YVO4 [I41/amd], (100) surface by band alignment in G0W0 (on r2SCAN's bands) -> IP (G0W0, most stable surface) 9.02 eV, G0W0 electron affinity 3.82 eV
In2SbSe [P4/mmm], (001) surface by RPBE -> surface energy γ 0.17 J m⁻²
Ca2NiGe2 (calcium nickel germanide) [C2/m, monoclinic] by DFT-PBEsol -> average surface energy of the equilibrium crystal shape 0.859 J m⁻², proportion of the equilibrium particle surface occupied by the dominant facet type 33 %, flatness of the Wulff construction 1.25, elongation of the equilibrium crystal habit 1.23, sphericity of the Wulff shape 0.90, E_form (5 nm NP) -0.490 eV per atom
AgZnGaTe3 [Cm] by DFT-r2SCAN -> shear modulus 20 GPa, elastic modulus 52 GPa
MgCd3Se4 [P-43m], gap: HSE06, wavelength: 589, thickness: 500 by r2SCAN+rVV10 with independent particles and HSE06's gap, where absorption reaches 1 per μm -> photon energy at which the absorption coefficient reaches 1 μm⁻¹ 2.06 eV
Bi2SeS2 [Pnma, orthorhombic] by r2SCAN+rVV10 -> crystal density 7.13 g/cm³, ΔE vs. competing phases 4 meV/atom, energy of cohesion 3.21 eV per atom
Zn2TaN3 [Cmc21] by a hybrid's calculation of manganese's light (HSE06 ΔSCF on r2SCAN+U's structure, scaled to measurement) -> Eem(Mn²⁺) 1.376 eV
Ti6PtSb (titanium platinum antimonide) [Pm-3, cubic] by DFT-r2SCAN (remark: the magnetic order is undecided) -> max. atomic moment 0.23 Bohr magnetons, volume magnetization μ0M 0.00 T, abs(P(EF)) 0.00 %, energetic preference for ferromagnetism over the lowest-lying alternative ordering -2 meV per magnetic atom
intermetallic Ba3Sn2 [P4_32_12, tetragonal] by DFT-r2SCAN -> crystal density 5.36 g/cm³, ΔE vs. competing phases -3 meV/atom, energy of cohesion 3.33 eV per atom
MgBeTe2 (magnesium beryllium telluride) [I-42d, tetragonal] by PBE0 -> calculated direct gap Eg^dir 3.50 eV, crystal density 4.36 g/cm³, ΔE vs. competing phases 40 meV/atom
RbK2GdV2O8 [P-3m1, trigonal] by r2SCAN+U -> energy to create one oxygen vacancy on a crystal facet 4.58 eV
InAl31Si16Te16 [P2, monoclinic] by HSEsol -> total magnetic moment per atom 0.00 μB per atom
Cs2Zn3S4 (cesium zinc sulfide) [Ibam, orthorhombic] by DFT-r2SCAN -> energy of the self-trapped hole level above the valence band maximum 0.94 eV, EST(h⁺) 0.19 eV
Sc6TeSe3(100) surface [P2_1/m, monoclinic] by DFT-r2SCAN -> surface energy γ 0.93 J m⁻²
TaSb3O7 [C222_1, orthorhombic] by DFT-HSE06 -> minimum direct CB1–CB2 splitting near the CBM (HSE06, up to 5 eV) 0.55 eV
intermetallic MnFe6Co [R-3m, rhombohedral], oxygen interstitial (O(i)) by DFT-r2SCAN (remark: with a doubt in its output) -> binding energy of a single interstitial O atom 1.64 eV